MACE-MPA-0 (machine-learned potential) gives ordered Hf$_{0.5}$Zr$_{0.5}$TaN$_2$ (space group Pmm2, No. 25) an atomic volume of 11.2 A^3/atom. r2SCAN+D3(BJ)-ATM predicts that magnesium thioaluminate (MgAl$_2$S$_4$) (space group P$\bar{4}$2m, No. 111) has an atomic volume of 21.5 A^3/atom. In the lab, MgAl2S4 (Pnma) shows a volume of 19.10 Å³/atom (diffraction). PBEsol gives CaZn$_2$Si$_2$ (space group I4/mmm, No. 139) (remark: doubtful: it relaxed to a cell whose proportions differ from the given one's by over 8%) an atomic volume of 17.5 A^3/atom. PET-OMat-S (machine-learned potential) predicts that HfMnAu$_4$ (space group C2/m, No. 12) has an atomic volume of 17.8 A^3/atom. SevenNet-l3i5 (machine-learned potential) predicts that ordered Sr$_{0.75}$Ca$_{0.25}$Ag$_2$ (space group Cm, No. 8) has an atomic volume of 26.0 A^3/atom. PBEsol gives Sc$_3$YO$_6$ (space group R$\bar{3}$, No. 148) an atomic volume of 12.5 A^3/atom. r²SCAN gives Ta$_2$Zr$_2$CN (space group P3m1, No. 156) an atomic volume of 15.0 A^3/atom. PET-OMAD-S (machine-learned potential) predicts that NaCaP (space group F-43m) has an atomic volume of 25.2 A^3/atom. r2SCAN+rVV10 gives TiHf$_2$O$_6$ (space group P$\bar{3}$1m, No. 162) an atomic volume of 11.4 A^3/atom. optB88-vdW gives CaZnO2 (space group Cmcm) an atomic volume of 12.6 A^3/atom. r2SCAN+rVV10 predicts that CuAuSn (space group P4/nmm) has an atomic volume of 19.2 A^3/atom. PET-OMat-S (machine-learned potential) gives ReSTe (space group F$\bar{4}$3m, No. 216) an atomic volume of 21.8 A^3/atom. In experiments on it, the volume is 21.11 Å³/atom (296 K, diffraction). LDA gives WAlO4 (space group Cmmm) an atomic volume of 9.7 A^3/atom. As measured, WAlO4 (C2/m) has a volume of 9.78 Å³/atom (diffraction). LDA predicts that AuVS$_2$ (space group R$\bar{3}$m, No. 166) has an atomic volume of 15.8 A^3/atom. Experimentally, AuVS2 (P63/mmc) has a volume of 16.49 Å³/atom (diffraction). PET-OMat-S (machine-learned potential) predicts that Ca$_3$La$_3$Al$_2$GaSi$_3$ (space group C2, No. 5) has an atomic volume of 26.6 A^3/atom. PET-OMAD-S (machine-learned potential) gives In2GaAlP4 (space group Cm) an atomic volume of 22.8 A^3/atom. MS-B86bl gives ordered Sc$_{0.5}$In$_{0.5}$N (space group P3m1, No. 156) (-1.5% axial strain in the [1$\bar{1}$00] direction) an atomic volume of 15.3 A^3/atom. vdW-DF gives NbPt$_2$ (space group I4/mmm, No. 139) an atomic volume of 17.1 A^3/atom. As measured, NbPt2 (Immm) has a volume of 15.60 Å³/atom (diffraction). HSE06 gives Ba$_2$IrO$_4$ (space group I4/mmm, No. 139) an atomic volume of 15.1 A^3/atom. PET-OMat-S (machine-learned potential) predicts that LiZrPtTl (space group F$\bar{4}$3m, No. 216) has an atomic volume of 17.9 A^3/atom. r²SCAN predicts that CdZn$_5$S$_6$ (space group Pmm2, No. 25) has an atomic volume of 20.4 A^3/atom. LDA gives Sr$_2$TiSnO$_6$ (space group I4/m, No. 87) an atomic volume of 12.2 A^3/atom. PBEsol predicts that Na$_2$LiIrBr$_6$ (space group P$\bar{3}$m1, No. 164) has an atomic volume of 28.7 A^3/atom. r²SCAN predicts that V$_2$Ru$_2$PtAu$_3$ (space group Fmmm, No. 69) (remark: doubtful) has an atomic volume of 15.2 A^3/atom. LDA predicts that dinickel phosphide (Ni$_2$P) (space group Fm$\bar{3}$m, No. 225) has an atomic volume of 11.3 A^3/atom. In the lab, Ni2P (P-62m) shows a volume of 11.17 Å³/atom (diffraction). HISS gives Mg$_2$In$_3$ (space group R$\bar{3}$m, No. 166) an atomic volume of 24.0 A^3/atom. PET-OMAD-S (machine-learned potential) predicts that SrSc$_2$Se$_4$ (space group Fd$\bar{3}$m, No. 227) has an atomic volume of 28.1 A^3/atom. MACE-MPA-0 (machine-learned potential) predicts that Sr4Ga6O12Te (space group I-43m) has an atomic volume of 20.1 A^3/atom. HSE06 predicts that CaLaPd (space group Cmcm, No. 63) has an atomic volume of 32.2 A^3/atom. SevenNet-l3i5 (machine-learned potential) gives Ca$_2$ZnAuN (space group P4/mmm, No. 123) an atomic volume of 19.3 A^3/atom. r²SCAN predicts that ordered Ga$_{0.4}$Al$_{0.6}$P$_{0.8}$As$_{0.2}$ (space group Imm2, No. 44) (biaxial ε$_∥$ = +1.2%, (010) plane) has an atomic volume of 21.3 A^3/atom. HISS+SOC predicts that SrNiSn$_3$ (space group I4mm, No. 107) has an atomic volume of 24.1 A^3/atom. In experiments on SrNiSn3 (I4mm), the volume is 24.44 Å³/atom (diffraction).